With LDA+SOC, we obtain for Co3Al2Si [P4/mmm] a density of states N(E) averaged over approximately EF ± 0.2 eV of 0.661 states/eV per atom, a maximum local spin moment of 0.370 μB and a maximum on-site orbital magnetic moment (absolute value) of 0.011 μB. Calculations on HfTiO4 [P2/c] with DFT-r2SCAN yield a Debye temperature ΘD from the average sound velocity of 425.6 K. With DFT-HSE06, we obtain for LaAsTe [P4/nmm] a V/N of 28 Å^3/atom. Measurements on LaAsTe (Pnma) find a volume of 28.05 Å³/atom (153 K, diffraction). With HISS, we obtain for Co3Ni [Pm-3m] (at 3 GPa) a calculated E_gap of 0.0 eV. With DFT-r2SCAN, we obtain for InGe [P4/mmm] (remark: without LO-TO splitting) a highest-frequency Γ mode without LO–TO splitting of 125 1/cm. Calculations on YNiGe2 [Amm2] with LAK (remark: doubtful: it includes the strain energy of another functional's geometry) yield a heat of formation of -0.3 eV/atom. Calculations on Sn2Ge2Se3Te [Pm] (+1.5% uniaxial strain parallel to [010]) with DFT-HSE06 yield a calculated E_gap of 0.9 eV. Calculations on ZrCuSn [P-6m2] with DFT-PBEsol yield a density of states N(E) averaged over approximately EF ± 0.4 eV of 0.429 states/eV per atom, a GH of 66.64 GPa, a Hill Young's modulus EH of 168.9 GPa, a C11 of 220.1 GPa, a C12 of 92.98 GPa and a C13 of 77.47 GPa.